Computed values

CdSe [R3m] | GGA-PBEsol | calculated E_g^dir 0.511 eV [experiment: CdSe (P63mc): band gap 1.7 eV (300 K)]
Sr4Zr3O10 [I4/mmm], [100] axis strained uniaxially by +3% | M05-2X | calculated E_g^dir 8.402 eV
S [P-1] | rev-vdW-DF2 | calculated E_g^dir 2.098 eV
ordered Cs0.5K0.5O [C2/c] | HLE17 | calculated E_g^dir 3.539 eV
CdScAlS2Te2 [C2] | GGA-PBEsol | calculated E_g^dir 1.859 eV
InAl4P4As [R3m] | HSE | calculated E_g^dir 2.856 eV
Be8CoIrAl2 [P-4m2], at a pressure of 1.5 GPa | HSE | calculated E_g^dir 0.896 eV | median energy of optical transitions 3.716 eV
Sr2BiNbO6 [C2/m] | SCAN+rVV10 | calculated E_g^dir 2.376 eV
ordered In0.5Ga2.5BP4 [R3m], [0001] axis strained uniaxially by +1.6% | HSE | calculated E_g^dir 0.830 eV
Mg2Ta2O7 [C2/m] | HSE | calculated E_g^dir 5.595 eV | hole effective mass (harmonic mean over directions) 1.496 m_e | median energy of optical transitions 10.44 eV
AgSO3 [P2_1/m] | EV93 | calculated E_g^dir 1.618 eV
Ba3RhC3N3 [P6_3/m] | HSE | calculated E_g^dir 1.562 eV
CsTlZn2P2 [P-3m1] | r²SCAN | calculated E_g^dir 1.041 eV
SrGaSiH [P3m1], +2.4% biaxial strain parallel to (10-10) | PBE0 | calculated E_g^dir 2.253 eV | E_strain 7.307 meV/atom | direction-averaged in-plane stress σ_ip (positive for tension) 2.583 GPa
ordered Si0.2Ge0.8 [R-3m] | HLE17 | calculated E_g^dir 0.185 eV [experiment: Si0.2Ge0.8 (hexagonal (lonsdaleite, 2H) random alloy, P63/mmc): band gap 0.57 eV (nanostructure, 4 K, photoluminescence)]
C11H15CuCl2N2O2 [P1], at a pressure of 2 GPa | rVV10 (remark: doubtful: the cell isn't fully relaxed) | calculated E_g^dir 0.537 eV